DFT results

When cuprite Cu2O (P = 9 GPa) is calculated with PBEsol+D3(BJ), the calculated lowest direct bandgap is 0.740 eV. Measurements on Cu2O (cubic, Pn-3m) at ambient pressure find a band gap of 2.17 eV (298 K).

When orthorhombic Ti2N2ClBr [Pmm2] (under biaxial strain of -0.75% in the (001) plane) is calculated with MS2, the calculated lowest direct bandgap is 0.983 eV.

When hexagonal ordered W0.5Mo0.5S2 [P-6m2] (under biaxial strain of +3% in the (0001) plane) is calculated with LDA, the calculated lowest direct bandgap is 1.284 eV. In experiments on unstrained W0.5Mo0.5S2 (alloy, P63/mmc), the smallest direct gap is 1.92 eV (80 K, reflectance).

We ran PBE+D3(BJ) on SbNbCl8 [Cmmm] and found that its calculated lowest direct bandgap is 0.837 eV.